Fe13Co2 (No. 12) | r²SCAN, from the optical spectrum | ω_p,intra 6.00 eV
VCrAlC (No. 164) | r²SCAN | max. atomic moment 1.33 μ_B | magnetization 0.00 T | absolute value of the spin polarization at E_F 0.00 % | energy change from FM to the most stable non-FM ordering -73 meV per magnetic atom
CuInF6 (No. 148) | r²SCAN+U | magnetic moment per atom 0.00 μ_B/atom
ZrGe2O6 (No. 136), temperature: 300 | Boltzmann equation in r²SCAN | r2SCAN BTE lattice thermal conductivity at room temperature, averaged over x, y and z 9.66 W/m·K | smallest principal value of the lattice thermal conductivity tensor at room temperature calculated with the r²SCAN functional 9.06 W/m·K | ratio of κ_L in the most conductive direction to that in the least conductive at room temperature (Boltzmann transport, r²SCAN) 1.20 | mean relative spectral width of the phonon modes at room temperature from Boltzmann transport theory at the r²SCAN level 2.26 % | proportion of κ_L due to wave-like phonon tunnelling at room temperature (Boltzmann equation, r2SCAN) 7.81 %
AuScO2 (No. 194) | an optimally tuned hybrid (PBE-based, with a spin-orbit correction) | calculated E_g,dir − E_g,fund (OT hybrid functional) 0.00 eV
Tm10In3Sb3 (P-62m), (10-10) surface | r²SCAN+rVV10 | electron work function 4.21 eV
LiNbF6 (R-3) | r²SCAN | bulk modulus B 12 GPa
Ta2O2(Se2O5)(SeO3)2 (No. 7) | r²SCAN | formation energy from the elements -1.61 eV atom⁻¹
NaZnAs (No. 129) | G0W0@r²SCAN (with r²SCAN's spin-orbit coupling added) | calculated min. direct gap (G0W0, incl. SOC) 1.29 eV | calculated E_g,dir − E_g (G0W0+SOC) 0.00 eV
MgO (Fm-3m), temperature: 300 | r²SCAN+rVV10 | lattice contribution to the c-axis thermal conductivity at room temperature from Boltzmann transport theory at the r2SCAN level 62.68 W/m·K | κ_L enhancement of the isotopically pure crystal over natural abundance at room temperature in r2SCAN with van der Waals interactions 15.4 % [expt.: thermal conductivity 40 W/(m K) (298 K)]
Cu2CdSiSe4 (No. 7) | r²SCAN+rVV10 | lattice thermal conductivity along the most conductive direction at room temperature (BTE, r2SCAN) 2.66 W/m·K
MnSe (No. 186) | r²SCAN | max. atomic moment 4.26 μ_B | magnetization 0.00 T | energy change from FM to the most stable non-FM ordering -122 meV per magnetic atom
AuAsO4 (No. 15), temperature: 300, mass of: O, mass: 64.0 | Boltzmann equation in the hybrid HSE06, with O's mass set to 64 | proportion of lattice thermal conductivity due to interband phonon tunnelling at room temperature (Boltzmann transport, HSE06, modified mass for one element) 3.83 % | relative contribution of four-phonon processes to the scattering of heat-carrying modes at room temperature, from the HSE06 Boltzmann transport equation with the atomic mass of one element modified 28.3 % | κ_L-weighted median phonon MFP at room temperature (HSE06 BTE, one element's atomic mass modified) 38.3 nm | κ_lat(300 K) along the a axis from the BTE with HSE06 force constants and mass substitution on one element 6.89 W/m·K | κ_L along b at room temperature (BTE, HSE06, one element's mass modified) 3.00 W/m·K | c-axis κ_L at room temperature (HSE06, phonon BTE, one element's mass modified) 6.02 W/m·K
Zn3SeS2 (No. 43) | r²SCAN's bands fitted to HSE06's (with spin-orbit coupling) | E_g of the adopted band structure in HSE06 with spin-orbit interaction 2.98 eV
La2Si3O9 (No. 176) | Meep, on r²SCAN with the gap of HSE06 | flat-lens zone efficiency at λ = 365 nm 30.3 %
Bi3O5 (No. 12), (310) surface plane | r²SCAN | surface energy 0.40 J/m^2
HfTi3 (No. 194) | r²SCAN | ⟨ε_2^inter⟩ (λ = 800–2500 nm) 38.5 | ⟨σ_abs⟩/V over the 700–1350 nm band for a small sphere in H₂O 3.8 μm² per μm³ | ⟨σ_abs⟩/V over the 400–700 nm band for a small sphere in H₂O 12.5 μm² per μm³
Bi2Te2Se (No. 166), temperature: 600, bands: hse06, doping: 19 | Boltzmann transport at a constant relaxation time (r²SCAN's bands fitted to HSE06's, with spin-orbit coupling) | p-type Seebeck coefficient S (10¹⁹ cm⁻³, 600 K, CRTA) 336 μV K⁻¹ | hole inertial (conductivity) effective mass at 600 K for p = 10¹⁹ cm⁻³ 0.17 m_e | N_v*K* for 10¹⁹ holes/cm³ at T = 600 K 10.6 | p-type power factor maximised over carrier concentration at 600 K for a 10 fs scattering time 45.8 μW/(cm K²) | maximum p-type power factor along the best axis at 600 K (τ = 10 fs) 55.2 μW/(cm K²) | thermoelectric power factor (PF) anisotropy ratio, best/worst axis, with hole doping optimised for the best axis (T = 600 K) 2.0
Y2Ir2Ge (C2/c) | r²SCAN | atomic volume 20.1 Å^3/atom
In3GaO6 (No. 148) | r²SCAN+rVV10 | vertical energy gap from the conduction band edge to the next band up 4.08 eV | minimum splitting between the top two valence bands near the VBM 0.00 eV | hole effective mass in the lightest direction 2.60 m_e | largest principal effective mass of holes 3.64 m_e | depth of the highest opposite-spin valence state below the valence band maximum 0.00 eV | energy separation to the next band at the valence band maximum 0.16 eV
DyIr2Si2 (No. 129), (111) surface plane | r²SCAN | electron work function 4.50 eV
Ta2NiB2 (No. 71) | r²SCAN | magnetic moment per atom 0.00 μ_B/atom
Zn2GeS4 (No. 121) | HSE | calculated minimum vertical gap between the valence and conduction bands 3.62 eV
Li2ZnSnTe4 (No. 121), (101) surface plane | r²SCAN+rVV10 | surface energy 0.42 J/m^2
BaAg2SnS4 (No. 23) | r²SCAN+rVV10 | atomic volume 24.7 Å^3/atom [expt.: volume 24.78 Å³/atom (diffraction)]
MgMo2O4 (No. 227) | r²SCAN+U | mass per unit volume 5.49 g/cm3 | decomposition energy (negative if stable) -4 meV per atom
Bi2TiO5 (Cmc21) | an optimally tuned hybrid with spin-orbit coupling | calculated energy gap 3.97 eV
monticellite (CaMgSiO4) | Boltzmann equation in r²SCAN | proportion of κ_L due to wave-like phonon tunnelling at room temperature (Boltzmann equation, r2SCAN) 6.24 % | ratio of κ_L in the most conductive direction to that in the least conductive at room temperature (Boltzmann transport, r²SCAN) 1.52 | lattice thermal conductivity along the least conductive direction at room temperature (BTE, r2SCAN) 5.08 W/m·K | mean relative spectral width of the phonon modes at room temperature from Boltzmann transport theory at the r²SCAN level 1.54 % | lattice thermal conductivity (κ_xx + κ_yy + κ_zz)/3 at room temperature in r2SCAN 6.81 W/m·K [expt.: thermal conductivity 3.19 W/(m K) (monticellite, 298 K)]
NbN (Fm-3m), (210) surface | r²SCAN (remark: perhaps lowered by a distortion) | surface energy 1.71 J/m^2
HfGe2O6 (C2/c) | HSE06, of the electrons alone, at long wavelengths | optical birefringence 0.046 | optical refractive index 1.741
Ti2SnO6 (No. 162), gap: G0W0, wavelength: 800, thickness: 500 | G0W0@r²SCAN | calculated G₀W₀ quasiparticle gap to which the spectrum is aligned 3.65 eV
Cu2Al2SeS3 (No. 5) | r²SCAN | calculated minimum vertical gap between the valence and conduction bands 2.02 eV